Simulation summary

PbZrO3 (space group P4mm), +2% biaxial strain in the (001) plane, other dimensions held by PBEsol => mean NN distance 2.152 Å, minimum distance from Zr to its nearest neighbors 1.980 Å, longest Zr bond length in the first coordination shell 2.274 Å
Ta (space group Im-3m), +2.25% shear strain between [110] and [001] by PET-OMAD-S (machine-learned potential) => total energy per atom referenced to zero strain 0.916 meV/atom, shear component of the stress tensor 0.705 GPa
BaTaO3 (space group Pm-3m) by PBE => V/N 13.9 A^3/atom
Al2B4N5P (space group Amm2) by PBE+D3(BJ) => theoretical Eg (direct) 0.987 eV
6H-ZnS (space group P63mc), started as P63mc (form 2) by PBE => energy relative to the P63mc (form 1) phase -0.20 meV/atom
TaSnS3Se, 2D slab, +4% biaxial strain in its plane by PW91 => DOS near EF (about ±0.2 eV) 0.337 states/eV per atom, total energy per atom referenced to zero strain 26.89 meV/atom, average in-plane stress σ2D (+ tensile, − compressive) 2.561 N/m
ordered Ga0.5Al0.5N (space group P3m1), on the lattice of InAlN2 by GW (G0W0 from PBEsol) => theoretical band gap Eg 2.76 eV
PbO (space group Cmc21), on the lattice of SnO by rev-vdW-DF2 => hole eff. mass (directional harmonic avg.) 1.494 m₀
Ti5Co11 (space group P4mm), +1.6% biaxial strain in the (100) plane by PBEsol => DOS near EF (about ±0.4 eV) 1.151 states/eV per atom, spin polarization near EF -34.47 %, maximum local spin moment 1.110 μB, total energy per atom referenced to zero strain 3.446 meV/atom, mean in-plane normal stress in the tension-positive convention 3.266 GPa
4H-SiC (space group P63mc), +3.6% biaxial strain in the (0001) plane, other dimensions held by LDA => average high-frequency dielectric constant 7.365 [observed: unstrained SiC (4-layer polytype, P63mc): electronic permittivity 6.78 (along c, fit to measured refractive indices)]
Pd4AuAgSn4 (space group Pm), +1.5% shear strain between [100] and [010] by optB88-vdW => theoretical band gap Eg 0.00 eV
CoNi3Si4 (space group Pm) by LDA (remark: doubtful: it includes the strain energy of another functional's geometry) => formation energy per atom -0.59 eV/atom
Cs2ZnSnI6 (space group P4/m) by PET-OMat-S (machine-learned potential) => compression modulus 18 GPa
NbMo2ReS8 (space group P-6m2) by PBE+D3(BJ) => V/N 17.6 A^3/atom
Ga (space group Cmce), +1% biaxial strain in the (100) plane, other dimensions held by LAK => DOS near EF (about ±0.2 eV) 0.174 states/eV per atom, average electron speed at the Fermi level 8.382 10⁵ m/s
PtPdSi (space group F-43m), +3% biaxial strain in the (001) plane by BLYP => V/N 17.1 A^3/atom
alpha-AlAsO4, +3% biaxial strain in the (0001) plane by PET-OMat-S (machine-learned potential) => total energy per atom referenced to zero strain 4.743 meV/atom, mean in-plane normal stress in the tension-positive convention 1.683 GPa
MnVOF5 (space group P3_1) by PBE+U => net magnetic moment μ 0.62 μB/atom
AgTe (space group F-43m) by PW91 (remark: doubtful: it includes the strain energy of another functional's geometry) => formation energy per atom 0.06 eV/atom
Co3NiSi8 (space group C2/m), -2.4% uniaxial strain along [001] by PBE => DOS near EF (about ±0.4 eV) 0.278 states/eV per atom, total energy per atom referenced to zero strain 4.596 meV/atom, uniaxial normal stress (compression negative) -4.761 GPa
Al3P2As (space group P3m1) by MACE-MPA-0+D3(BJ) (machine-learned potential) => V/N 20.9 A^3/atom
TiNbMo2 (space group C2/m) by PBEsol => DOS near EF (about ±0.2 eV) 1.089 states/eV per atom, average electron speed at the Fermi level 4.566 10⁵ m/s, direction-averaged ωp 7.283 eV, orientation-averaged ρλ product 5.414 10⁻¹⁶ Ω m²
ordered Na0.5Li0.5TaO2 (space group P-3m1), +1.6% biaxial strain in the (0001) plane, other dimensions held by PBEsol => total energy per atom referenced to zero strain 8.801 meV/atom, mean in-plane normal stress in the tension-positive convention 8.353 GPa
ordered In0.5Al0.5Sb (space group P3m1), on the lattice of GaAlSb2 by HSE06 => theoretical band gap Eg 1.29 eV
CoNi4Si10 (space group R-3m), at 9 GPa by SevenNet-l3i5 (machine-learned potential) => V/N 12.6 A^3/atom
Fe2Ru3Ni3 (space group Pmmm), +2.4% uniaxial strain along [010], other dimensions held by PBE => net magnetic moment μ 0.81 μB/atom
TiGeO4 (space group Cmmm), +1% biaxial strain in the (100) plane by PBE (remark: doubtful) => average high-frequency dielectric constant 6.124
Zn3WS6 (space group Fm-3m) by PET-OMat-S (machine-learned potential) => V/N 21.5 A^3/atom
FeCoNi2 (space group Pmm2), -0.5% uniaxial strain along [001] by PBE => DOS near EF (about ±0.2 eV) 1.021 states/eV per atom, average electron speed at the Fermi level 2.647 10⁵ m/s, spin polarization near EF -70.20 %, maximum local spin moment 2.775 μB, total energy per atom referenced to zero strain 0.219 meV/atom, uniaxial normal stress (compression negative) -1.163 GPa
MgCaO2 (space group R-3m) by PBE => hole eff. mass (directional harmonic avg.) 0.909 m₀
rock-salt AlN by r2SCAN => G_Hill 243.5 GPa, Hill Young's modulus EH 565.6 GPa, C11 476.5 GPa, C12 179.3 GPa, C44 339.0 GPa [observed: AlN (P63mc): shear modulus 137 GPa (ceramic, 298 K); AlN (hexagonal, P63mc): Young's modulus 350 GPa (ceramic)]
α-Sr2VO4 (space group I4/mmm) by vdW-DF-cx => net magnetic moment μ 0.12 μB/atom